DFT results

According to r²SCAN+D3, Cs2Ag2TiS4 in P42/mcm, no. 132 has a calculated Eg of 1.8 eV. When it is measured, the band gap is 2.44 eV (optical absorption).

At the r²SCAN+rVV10 level, Na2Ga2GeS6 in Fdd2, no. 43 shows an a-axis lattice constant of 12.592 Å, a lattice constant b of 22.459 Å and a lattice parameter c of 7.210 Å. Measurements on it find a = 12.405, b = 22.73, c = 7.274 Å (single crystal, 293 K, single-crystal X-ray diffraction, on the paper's own axes).